Task: estimate the HSE03 result for a nanosheet of InSbTe3.
Answer: computed bandgap 0.0 eV

Q: What does PBE0@PBE give for AsNbO4 (space group Pnna)?
A: The computed bandgap is 4.8 eV.

Q: What does PBE0 give for Pt3S2Se4 (space group C2/m) (under biaxial strain of -1.6% in the (001) plane)?
A: The computed bandgap is 0.6 eV.

Task: estimate the DFT (PBE) result for cubic lanthanum aluminium oxide (space group Pm-3m) (under biaxial strain of +2% in the (111) plane).
Answer: computed bandgap 3.2 eV
In experiments on unstrained LaAlO3 (rhombohedral perovskite, R-3c), the band gap is 5.5 eV (single crystal, 300 K, VUV optical absorption).

Task: estimate the r2SCAN meta-GGA result for In8WSSe6 (space group P3m1).
Answer: computed bandgap 0.0 eV

Q: What does r2SCAN meta-GGA give for Al2NP (space group P3m1)?
A: The computed bandgap is 0.0 eV.

Q: What does LDA+U give for plumbous oxide (space group P4/nmm)?
A: The computed bandgap is 1.2 eV.
In experiments on PbO (P4/nmm), the band gap is 1.92 eV (α-PbO litharge, tetragonal).

Task: estimate the r2SCAN meta-GGA result for LaScAl2O6 (space group Imm2) (ε_biax = +4.5% in the (010) plane, all other strains zero).
Answer: computed bandgap 4.1 eV

Task: estimate the WC result for Cs2PbSe3 (space group C2/m) (at 3 GPa).
Answer: computed bandgap 0.3 eV

Q: What does DFT (PBEsol) give for CuPd5P2As2 (space group Fmm2) (under biaxial strain of +2.4% in the (010) plane)?
A: The computed bandgap is 0.0 eV.

Task: estimate the r2SCAN meta-GGA result for Ni2OSI2 (space group Pmm2).
Answer: computed bandgap 0.0 eV

Task: estimate the HSE06 hybrid DFT result for ordered Cd0.25Zn0.75S0.5Se0.5 (space group R3m) (ε_biax = +2.4% in the (11-20) plane, all other strains zero).
Answer: computed bandgap 2.1 eV

Task: estimate the DFT (PBE) result for a nanosheet of ScAsSe2Te.
Answer: computed bandgap 1.2 eV

Task: estimate the DFT (PBE) result for Ce3Ga (space group Pm-3m) (constrained to the Ce3Al lattice).
Answer: computed bandgap 0.0 eV

Task: estimate the HSE06@PBE result for K3NaSe2O6 (space group P-3).
Answer: computed bandgap 5.8 eV

Task: estimate the optB88-vdW result for BiYO2Te (space group I4mm) (+1.6% uniaxial deformation along [100]).
Answer: computed bandgap 0.9 eV

Task: estimate the DFT (PBEsol) result for L12 FeNi3 (+1.5% uniaxial deformation along [001]).
Answer: computed bandgap 0.0 eV

Task: estimate the PBE0@PBE result for Si2GeO6 (space group C2) (-1.5% uniaxial deformation along [100]).
Answer: computed bandgap 7.3 eV

Q: What does DFT (PBE) give for a nanosheet of ordered W0.75Mo0.25S1.75Te0.25 (biaxially strained in plane by +2.4%)?
A: The computed bandgap is 1.1 eV.

Q: What does DFT (PBE) give for ordered Mg0.375Cd0.625O (space group P3m1) (constrained to the Mg3Zn5O8 lattice)?
A: The computed bandgap is 0.0 eV.

Task: estimate the HSE06@PBE result for α-GeTe (space group R3m) (remark: doubtful: the step to a band edge, which was taken from another method's bands, may not hold here).
Answer: computed bandgap 0.6 eV
When it is measured, the optical gap is 0.8 eV (crystalline, approximate absorption edge, probably Burstein-shifted above the true gap).

Task: estimate the DFT (PBEsol) result for Ca2Ti2MnO8 (space group C2/m) (+1% biaxial strain in the (001) plane).
Answer: computed bandgap 1.8 eV

Q: What does DFT (PBE) give for Ge2BiSb3Te4Se4 (space group Cm)?
A: The computed bandgap is 0.0 eV.

Q: What does HSE06@PBE give for GaAlAsSb (space group R3m)?
A: The computed bandgap is 0.9 eV.